Computed values

MS1 run on orthorhombic MoP (Pnma) finished: volume per atom = 14.4 Å³ per atom [experiment: MoP (P-6m2): volume = 14.35 Å³/atom (diffraction)]
r2SCAN run on cubic AuLaNaSb (F-43m) finished: volume per atom = 26.8 Å³ per atom
HSE06 run on anti-Ruddlesden-Popper Ca4Sb2O finished: calculated Eg^dir = 1.866 eV
r2SCAN run on trigonal Rb2CsBr3 (P-3m1) finished: minimum optical phonon frequency ω_min at the Γ point (imaginary modes negative) = 42.87 1/cm
PBEsol run on trigonal Ca3SeTe2 (P-3m1) finished: static dielectric constant = 12.6
r2SCAN run on tetragonal GaRu2Hf3 (P4/mmm) finished: unit cell dimension a = 3.257 Å, calculated density = 12.91 g/cm³, average nearest-neighbor distance ⟨dNN⟩ = 2.797 Å, mean bond length at the Hf site for 14-fold coordination = 3.010 Å
WC run on B3 BeSe, ε_biax = -0.5% in the (001) plane finished: calculated Eg^dir = 4.103 eV [experiment: unstrained BeSe (zincblende, F-43m): smallest direct gap = 5.5 eV (direct gap at zone centre)]
r2SCAN run on orthorhombic GaZnNi (Pmmm) finished: volume per atom = 14.8 Å³ per atom
LDA run on trigonal CaAl2SiSn (P3m1) finished: E_form = -0.29 eV atom⁻¹
r2SCAN run on monoclinic ordered Sn0.4Ge0.6S0.4Te0.6 (Cm), [100] axis strained uniaxially by -1% (remark: without LO-TO splitting) finished: highest phonon wavenumber at q = 0 (without LO–TO splitting) = 252 1/cm
HSE06 run on Ag3Zn5 (Cmmm) finished: calculated E_gap = 0.00 eV
SOGGA run on tetragonal Ru4MoSc3 (P4/mmm) finished: volume per atom = 15.4 Å³ per atom